Computed values

1. CaTiNiPtBi2 [I212121]: r2SCAN meta-GGA bulk modulus 89 GPa
2. tetragonal LiInO2: HSE06 hybrid DFT calculated Eg (direct) 4.10 eV, calculated electronic band gap Eg with SOC included 3.39 eV [measured: band gap 4.0 eV (tetragonal, powder, UV-vis diffuse reflectance)]
3. RbScO2 [P63/mmc]: r2SCAN+rVV10 magnetization M 0.00 μ_B/atom
4. ScZr3Pd4Pt8 [I4/mmm]: r2SCAN meta-GGA crystal density 14.86 g/cm^3, energy above the lowest-energy combination of other phases -23 meV/atom, D(EF) 0.13 per eV per atom
5. Li2IrSi3 [P63/mmc]: r2SCAN meta-GGA bulk modulus 123 GPa
6. TlGaO2 [P212121]: r2SCAN+rVV10 formation energy -1.59 eV atom⁻¹
7. BaZn2As2(102) surface [Pnma]: r2SCAN+rVV10 specific surface energy 0.85 J/m2
8. Zn3BeSe4 [P-43m]: r2SCAN meta-GGA shear modulus 35 GPa, modulus of elasticity 89 GPa
9. LiYAlB6 [Pmma]: r2SCAN meta-GGA shear modulus 145 GPa, modulus of elasticity 339 GPa
10. BaRu3Ge2 [P6/mmm], (11-21) surface: r2SCAN meta-GGA specific surface energy 1.21 J/m2
11. Mg2B2O [R-3m]: DFT-LDA mean atomic volume 9.2 Å^3/atom
12. rock-salt TaC: r2SCAN meta-GGA crystal density 14.43 g/cm^3, energy above the lowest-energy combination of other phases -30 meV/atom, cohesive energy 8.47 eV atom⁻¹, D(EF) 0.30 per eV per atom [measured: density 14.5 g/cm³ (cubic, 293 K), cohesive energy 8.49 eV per atom (NaCl type)]